{"formula": "AgNCO", "sg": "Cmcm", "case": "-0.8% biaxial strain in the (010) plane", "xc": "HSE06+D3", "remark": "doubtful: it relaxed to a cell whose proportions differ from the given one's by over 8%", "volume [Å³/atom]": 15.7}
{"formula": "InB₃P₂As₂", "sg": "P3m1", "xc": "DFT (LDA)", "volume [Å³/atom]": 15.1}
{"formula": "Al2B5N6P", "sg": "R3m", "case": "-1.5% biaxial strain in the (0001) plane", "xc": "DFT-PBEsol", "volume [Å³/atom]": 7.7}
{"formula": "LiTaO₃", "sg": "Cmmm", "xc": "SevenNet-l3i5 (machine-learned potential)", "volume [Å³/atom]": 13.1, "lab value": "LiTaO3 (R3c): volume = 10.57 Å³/atom (293 K, diffraction)"}
{"formula": "Ni₃ZnAl₂", "sg": "P4/mmm", "xc": "DFT (r2SCAN)", "volume [Å³/atom]": 11.7}
{"formula": "ordered Cd₀.₁₂₅Zn₀.₈₇₅O", "sg": "P3m1", "xc": "r2SCAN+D3(BJ)", "volume [Å³/atom]": 12.2}
{"formula": "InVO₄-III", "case": "+1.5% biaxial strain in the (100) plane", "xc": "DFT (r2SCAN)", "volume [Å³/atom]": 13.8, "lab value": "unstrained InVO4 (Cmcm): volume = 13.53 Å³/atom (diffraction)"}
{"formula": "HfIrSn", "sg": "F-43m", "xc": "SCAN", "volume [Å³/atom]": 20.5}
{"formula": "TiAuIn₂", "sg": "P4/mmm", "xc": "MS-PBEl", "volume [Å³/atom]": 19.0}
{"formula": "TiNbCAs", "sg": "P6₃mc", "xc": "hybrid DFT (HSE06)", "volume [Å³/atom]": 13.5}
{"formula": "Ca2Mg2Au4AlGa", "sg": "C222", "xc": "hybrid DFT (HSE06)", "volume [Å³/atom]": 21.5}
{"formula": "V₄CrFe₃", "sg": "C2", "xc": "MACE-MPA-0 (machine-learned potential)", "volume [Å³/atom]": 12.2}
{"formula": "Mg₂ZrRh₄In", "sg": "P4/mmm", "xc": "DFT-PBEsol", "volume [Å³/atom]": 15.6}
{"formula": "D019 Fe₃Sn", "case": "-2.4% biaxial strain in the (0001) plane", "xc": "MACE-MPA-0 (machine-learned potential)", "volume [Å³/atom]": 13.7, "lab value": "unstrained Fe3Sn (P63/mmc): volume = 13.98 Å³/atom (diffraction)"}
{"formula": "Bi2OS2", "sg": "P4/nmm", "case": "+1% biaxial strain in the (001) plane", "xc": "rVV10", "volume [Å³/atom]": 23.0}
{"formula": "Zn₂AlNO₂", "sg": "Cmc2₁", "xc": "PBEsol+D3(BJ)", "volume [Å³/atom]": 11.1}
{"formula": "HfSnSe₄", "sg": "C2/m", "xc": "HSE06+D3(BJ)", "volume [Å³/atom]": 24.2}
{"formula": "NaLi₂TlI₄", "sg": "Cmmm", "xc": "DFT (r2SCAN)", "volume [Å³/atom]": 34.3}
{"formula": "Zr₂P₂O", "sg": "C2/m", "case": "-1% biaxial strain in the (100) plane", "xc": "HISS+SOC", "volume [Å³/atom]": 18.5}
{"formula": "NaRa₂O₆Br", "sg": "Fm-3m", "case": "-0.5% biaxial strain in the (001) plane", "xc": "LAK", "volume [Å³/atom]": 14.8}
{"formula": "C49 TiSi₂", "xc": "DFT (r2SCAN)", "volume [Å³/atom]": 14.2, "lab value": "TiSi2 (Fddd): volume = 14.14 Å³/atom (diffraction)"}
{"formula": "NbMo₇", "sg": "I4/mmm", "xc": "DFT (r2SCAN)", "volume [Å³/atom]": 15.9}
{"formula": "PdNiBi", "sg": "P-62m", "xc": "optPBE-vdW", "volume [Å³/atom]": 18.5}
{"formula": "Na4Mg2Zn2Sb3As", "sg": "Fmm2", "xc": "PET-OMAD-S (machine-learned potential)", "volume [Å³/atom]": 26.1}
{"formula": "GaBP₂", "sg": "Cm", "xc": "DFT (r2SCAN)", "volume [Å³/atom]": 15.5}
{"formula": "TiMoSi₂C₄", "sg": "P3m1", "case": "at 12 GPa", "xc": "hybrid DFT (HSE06)", "volume [Å³/atom]": 11.0}
{"formula": "PbSnSSe", "sg": "R-3m", "case": "-2% biaxial strain in the (0001) plane", "xc": "PET-MAD-S 1.6 (machine-learned potential)", "volume [Å³/atom]": 26.7}
{"formula": "TiCrNiAl", "sg": "F-43m", "xc": "DFT-PBEsol", "volume [Å³/atom]": 12.8}
{"formula": "Mg₃N₂", "sg": "P6₃/mmc", "case": "+1% biaxial strain in the (0001) plane", "xc": "optB88-vdW", "volume [Å³/atom]": 13.2}
{"formula": "MnCo₃Ga₄", "sg": "P4/mmm", "case": "+2% uniaxial strain along [001]", "xc": "DFT-PBEsol", "volume [Å³/atom]": 11.8}
{"formula": "PbRe₂O₆", "sg": "P-31m", "xc": "HSE12s", "volume [Å³/atom]": 14.0}
{"formula": "Hf₄Au₄In₃Ga", "sg": "P-43m", "xc": "hybrid DFT (HSE06)", "volume [Å³/atom]": 21.7}